DFT results

With DFT-r2SCAN, we obtain for MnCr2VTe6 (P-31m) a B<sub>0</sub> of 49 GPa.
Calculations on VOF (P2/m, No. 10) with r2SCAN+U yield a B<sub>0</sub> of 176 GPa.
Calculations on Sr<sub>3</sub>Co<sub>2</sub>O<sub>5</sub>Br<sub>2</sub> (Imm2, No. 44) with r2SCAN+U+rVV10 yield a B<sub>0</sub> of 54 GPa.
Calculations on α-AlPO<sub>4</sub> with DFT-r2SCAN yield a B<sub>0</sub> of 33 GPa. When AlPO4 (P3121) is measured, the bulk modulus is 36 GPa (berlinite, single crystal, isothermal, pressure derivative assumed 4, static compression).
With DFT-r2SCAN, we obtain for DyCoGe (Pnma) a B<sub>0</sub> of 95 GPa.
Calculations on α-SnO (P4/nmm) with r2SCAN+rVV10 yield a B<sub>0</sub> of 46 GPa. When SnO (P4/nmm) is measured, the bulk modulus is 35 GPa (powder, energy-dispersive X-ray diffraction under pressure).
Calculations on LiPt<sub>2</sub>Al (P4/mmm, No. 123) with DFT-r2SCAN yield a B<sub>0</sub> of 170 GPa.
Calculations on FeNi<sub>3</sub>Si<sub>2</sub> (Pmc2<sub>1</sub>, No. 26) with DFT-r2SCAN yield a B<sub>0</sub> of 195 GPa.
With DFT-r2SCAN, we obtain for wurtzite MnN a B<sub>0</sub> of 146 GPa. Experimentally, MnN (I4/mmm) has a bulk modulus of 173 GPa (powder, X-ray diffraction in a diamond anvil cell).
Calculations on La<sub>2</sub>CuAlO<sub>6</sub> (R32, No. 155) with r2SCAN+U yield a B<sub>0</sub> of 185 GPa.
Calculations on FeRuO<sub>4</sub> (P2<sub>1</sub>/c, No. 14) with DFT-r2SCAN yield a B<sub>0</sub> of 191 GPa.
With r2SCAN+rVV10, we obtain for BiAsTeSe2 (R3m) a B<sub>0</sub> of 35 GPa.
Calculations on rock-salt HfN (Fm-3m) with DFT-r2SCAN yield a B<sub>0</sub> of 284 GPa. When it is measured, the bulk modulus is 260 GPa.
With DFT-r2SCAN, we obtain for Co<sub>4</sub>Ni<sub>3</sub>Pd (P4/mmm, No. 123) a B<sub>0</sub> of 213 GPa.
With DFT-r2SCAN, we obtain for Co<sub>3</sub>Pt<sub>7</sub> (C2/m, No. 12) a B<sub>0</sub> of 241 GPa.
Calculations on Fe<sub>2</sub>MoO<sub>6</sub> (P2<sub>1</sub>/c, No. 14) with r2SCAN+U yield a B<sub>0</sub> of 116 GPa.
Calculations on MnFe<sub>3</sub>Si<sub>4</sub> (R3, No. 146) with DFT-r2SCAN yield a B<sub>0</sub> of 210 GPa.
With DFT-r2SCAN, we obtain for CsCuGeS<sub>4</sub> (P4<sub>2</sub>/mnm, No. 136) a B<sub>0</sub> of 14 GPa.
Calculations on Zn<sub>2</sub>GaMoN<sub>4</sub> (Pmn2<sub>1</sub>, No. 31) with DFT-r2SCAN yield a B<sub>0</sub> of 170 GPa.
With r2SCAN+rVV10, we obtain for CoZn<sub>2</sub>Sn (P4<sub>2</sub>/mnm, No. 136) a B<sub>0</sub> of 101 GPa.
Calculations on Cr5Sc5HgF30 (#1) with r2SCAN+U yield a B<sub>0</sub> of 25 GPa.
Calculations on Bi<sub>2</sub>RuO<sub>5</sub> (P2<sub>1</sub>/c, No. 14) with DFT-r2SCAN yield a B<sub>0</sub> of 75 GPa.
With r2SCAN+U, we obtain for Ca<sub>3</sub>ZnCoO<sub>6</sub> (R-3c, No. 167) a B<sub>0</sub> of 139 GPa.
Calculations on PO (P-3m1) with r2SCAN+rVV10 yield a B<sub>0</sub> of 22 GPa.